First-principles data

Q: What does r²SCAN give for vanadium antimonate [#52]?
A: The formation energy per atom is -2.1 eV atom⁻¹.

Task: estimate the r²SCAN result for Ca2Cu4GaSi3 [#99].
Answer: average volume per atom 16 Å^3/atom

Q: What does an optimally tuned hybrid (PBE-based) give for Ag2GeSe2S [Cmc21]?
A: The tuned fraction of short-range exact exchange is 30.6 % and the ⟨r²⟩ − ⟨r⟩² of the Wannier function used for tuning is 2.34 Å².

Task: estimate the HSE result for yttrium diselenide [#12].
Answer: calculated band gap E_g 2.4 eV

Q: What does r²SCAN+U+rVV10 give for molybdenum(III) chloride [#163]?
A: The bulk modulus B is 19 GPa.

Task: estimate the HSE result for cubic perovskite calcium titanium trioxide.
Answer: average volume per atom 11 Å^3/atom
As measured, CaTiO3 (Pnma) has a volume of 11.18 Å³/atom (298 K, diffraction).

Task: estimate the HSE result for KCa7V8O16 [#5].
Answer: average volume per atom 12 Å^3/atom

Q: What does r²SCAN give for the (11-22) Ti5Si3B surface [#193]?
A: The WF is 3.9 eV.

Task: estimate the RPA, on RPBE's structures result for the (110) surface of BaCu2Al3 [Cmcm] (sites: 1).
Answer: adsorption energy ΔE_ads of H at the random-phase approximation (RPA) level -0.78 eV

Task: estimate the r²SCAN result for La2Si3O9 [#176].
Answer: high-frequency dielectric constant ε_∞ 2.98, minimum optical phonon frequency at q = 0 71 cm-1 and maximum phonon frequency ω_max at Γ (with NAC) 1088 cm-1

Q: What does r²SCAN, against HSE06's band edges give for a Cu-for-Al substitution (Cu_Al) in Al2HfO5 [#63]?
A: The donor level below the CBM is 5.33 eV, the acceptor level above the VBM is 2.02 eV and the deepest defect level measured from the nearest band edge is 2.81 eV.

Task: estimate the HSE result for Cu2ZnGeTeS3 [#1].
Answer: calculated lowest direct bandgap 1.52 eV